Calculated properties

Cs₂PdSb₂ (Cmcm, orthorhombic) was studied in HSEsol, where its E_f equals -0.60 eV/atom. YOsIrSi (F4̄3m, cubic) was studied in r²SCAN+rVV10, where its compression modulus equals 209 GPa. Within r²SCAN+D4, NH₄HPI₃ (P1̄, triclinic) is found to have an average volume per atom of 21.9 Å³/atom. Within r2SCAN meta-GGA, Ba₃Sb₄O₁₃ (R3m, rhombohedral) is found to have a ρ of 6.11 g/cc, an energy relative to competing phases of 157 meV/atom and an E_coh per atom of 4.68 eV/atom. Within r2SCAN meta-GGA, Er₂CuO₄ (I4/mmm, tetragonal) is found to have an average volume per atom of 11.9 Å³/atom. Within r²SCAN+U, Mn₂O₃(OH) (Ima2, orthorhombic) is found to have a net spin moment of 0.00 Bohr magnetons per atom. Within r2SCAN meta-GGA, KSb₂F₁₁ (P1̄, triclinic) is found to have a ρ of 4.01 g/cc, an energy relative to competing phases of -2 meV/atom and an E_coh per atom of 3.73 eV/atom. Within r²SCAN+U, RbFeF₄ (P6̄2m, hexagonal) is found to have an average volume per atom of 16.3 Å³/atom. In the lab, RbFeF4 (Pbcm) shows a volume of 15.30 Å³/atom (diffraction). Within r2SCAN meta-GGA, CsMnO4 (Pnma) is found to have a ρ of 3.64 g/cc, an energy relative to competing phases of -2 meV/atom and an E_coh per atom of 4.14 eV/atom. In experiments on it, the density is 3.597 g/cm³ (orthorhombic). Within r²SCAN+rVV10, Eu(PF₆)Br (R3m, rhombohedral) is found to have an average volume per atom of 16.3 Å³/atom. Within r2SCAN meta-GGA, CaRu₂O₆ (P3̄1m, trigonal) is found to have an average volume per atom of 12.7 Å³/atom. Within r²SCAN+rVV10, Cs₂ZrAs₂ (Ibam, orthorhombic) is found to have a computed direct band gap of 0.87 eV. Fe₅Ge₃O₁₂ (P1, triclinic) was studied in r²SCAN+U (remark: the magnetic order is undecided), where its net spin moment equals 0.00 Bohr magnetons per atom. LaPdH₃ (P6̄m2, hexagonal) was studied in r2SCAN meta-GGA, where its net spin moment equals 0.00 Bohr magnetons per atom. Within r2SCAN meta-GGA, CrFe2AlGe2 (Cmmm) is found to have an average volume per atom of 15.1 Å³/atom. GdHfN₂ (R3̄m, rhombohedral) was studied in r2SCAN meta-GGA, where its shear modulus of elasticity equals 152.7 GPa and its Young's modulus (Y) equals 371 GPa. Ca3MgSi2O8 (C2/c) was studied in DD-r²SCANH, where its lowest direct band-to-band transition energy minus band gap in DD-r2SCANH equals 0.06 eV. fluorite-type PtIn₂ (treated as non-magnetic) was studied in r2SCAN meta-GGA, where its shear modulus of elasticity equals 31 GPa and its Young's modulus (Y) equals 86 GPa. K₃Cd₂IrO₆ (C2/m, monoclinic) was studied in r2SCAN meta-GGA, where its ρ equals 6.05 g/cc, its energy relative to competing phases equals 16 meV/atom, its E_coh per atom equals 3.73 eV/atom and its N(E_F) equals 0.11 per eV per atom. CaAl₂Se₄ (R3̄m, rhombohedral) was studied in r²SCAN+rVV10, where its average volume per atom equals 25.7 Å³/atom. SrMn(PO4)2 (C2/c) was studied in r²SCAN+U, where its average volume per atom equals 12.3 Å³/atom. LaZn₂Ga₂ (I4/mmm, tetragonal) (compare: mixture) was studied in DFT-LDA, where its V_0 (LDA) equals 18.28 Å³/atom and its LDA formation energy equals -0.550 eV/atom. Within r2SCAN meta-GGA, RbLi₃O₂ (C2/m, monoclinic) is found to have a net spin moment of 0.00 Bohr magnetons per atom. Within r2SCAN meta-GGA, EuTiN₂ (Pmmn, orthorhombic) is found to have a compression modulus of 126 GPa. MnF₂ (P3̄1m, trigonal) was studied in r²SCANh, where its largest atomic magnetic moment equals 4.29 μB, its net magnetization equals 0.51 T and its FM stabilisation energy against the most favourable competing order equals -26 meV per magnetic atom. Experiment gives MnF2 (rutile, P42/mnm) an ordered moment of 5 μB (for Mn). orthorhombic perovskite CsCaI₃ was studied in r²SCAN+rVV10, where its shear modulus of elasticity equals 8 GPa and its Young's modulus (Y) equals 20 GPa. Within r2SCAN meta-GGA, NaTcO(PO₄) (Pna2₁, orthorhombic) is found to have an E_f of -2.10 eV/atom. Within r2SCAN meta-GGA, Ti₃Re₄Si₂ (P6̄, hexagonal) is found to have an average volume per atom of 14.8 Å³/atom. BaSeF (Cmce, orthorhombic) was studied in HSE06 hybrid DFT, where its computed direct band gap equals 2.63 eV. Within vdW-DF3-opt2, GeAs₂Te₄ (C2/m, monoclinic) is found to have an E_f of -0.01 eV/atom. K₂SnAs₂S₆ (P3̄, trigonal) was studied in DFT (PBE), where its average volume per atom equals 26.8 Å³/atom. In the lab, it shows a volume of 25.59 Å³/atom (293 K, diffraction). RbAgHg₂I₆ (P1, triclinic) was studied in r²SCAN+rVV10, where its E_f equals -0.59 eV/atom.